Formula & Space group & System & experimental value & Theory & Work function [eV] \\
\hline
RuCuAl4 & P4/nmm & (100) surface, 6.2 Å film & - & PBE+rVV10L & 4.4 \\
3R-NbSe2 & R3m & sheet, 3 layers & NbSe2 (P63/mmc): work function 5.9 eV & rev-vdW-DF2 & 5.7 \\
orthorhombic NbMoSe4 & Pmma & nanosheet, 1 layer & - & PBE+rVV10L & 5.5 \\
Sn2CGe & Pmn21 & (100) surface, 5.8 Å film & - & DFT (r2SCAN) & 4.5 \\
orthorhombic La2Ni2Ga3Al & Cmmm & (100) surface plane, 6.4 Å film & - & DFT (r2SCAN) & 3.7 \\
TiCl3 (titanous chloride) & - & nanosheet & - & DFT (PBE) & 5.2 \\
gamma-nickel & - & (311) surface plane, 9.4 Å film & Ni (Fm-3m): work function 5.2 eV (typical value) & DFT (r2SCAN) & 4.5 \\
monoclinic MnFe2CoNi2 & P2/m & (001) surface plane, 6.1 Å film & - & DFT (LDA) & 5.1 \\
MgPb & - & (100)-oriented slab, about 11 Å thick (on the ordered crystal's own axes), with In for the outermost Mg & - & DFT (LDA) & 4.2 \\
LiPd2Sn & - & (110) film, about 9 Å thick & - & DFT (r2SCAN) & 4.3 \\
La2Sb & I4/mmm & (100) surface, 9.3 Å film & - & DFT (r2SCAN) & 2.8 \\
rhombohedral SrSi2 (strontium disilicide) & R-3m & (11-20) surface plane, 3.9 Å film & - & DFT (PBE) & 2.6 \\
cubic PdSe2 (palladium diselenide) & Pa-3 & (110) surface plane, 6.7 Å film & PdSe2 (puckered pentagonal layered, Pbca): work function 4.88 eV (film, 20 layers, Kelvin probe force microscopy) & DFT (r2SCAN) & 5.1 \\
fcc aluminium & - & (111) surface plane, 11.5 Å film & work function 4.3 eV (single crystal, (111) face) & rSCAN & 4.2 \\
hexagonal close-packed yttrium & - & (10-10) surface plane, 9.3 Å film & Y (P63/mmc): work function 3.1 eV (photoelectric measurement) & r2SCAN+rVV10 & 3.4 \\
monoclinic CoPtCu5 & Cm & (010) surface plane, 5.2 Å film & - & r2SCAN+rVV10 & 4.6 \\
orthorhombic PdAg2 & Immm & (001) surface plane, 8.6 Å film & - & revPBE & 4.1 \\
fluorite-type titanium(II) hydride & - & (110) surface plane, 10.9 Å film & - & DFT (PBEsol) & 3.2 \\
TiB & Pnma & (001) surface, 6.8 Å film & - & DFT (PBE) & 3.7 \\
rock salt zirconium(III) nitride & Fm-3m & (001) surface plane, 9.1 Å film & ZrN (Fm-3m): work function 3.9 eV & rVV10 & 2.6 \\
orthorhombic Hf2CN & Pmmn & (010) surface plane, 9.2 Å film & - & DFT (r2SCAN) & 2.6 \\
HfSi (hafnium monosilicide) & - & (100)-oriented slab, about 14 Å thick, with Zr for the outermost Hf & - & optB88-vdW & 3.0 \\
MnP-type platinum monogermanide & - & (100) surface plane, 8.7 Å film & - & PBE+rVV10L & 4.9 \\
hexagonal TaW2N3 & P-62m & (10-10) surface plane, 4.3 Å film & - & DFT (PBEsol) & 4.4 \\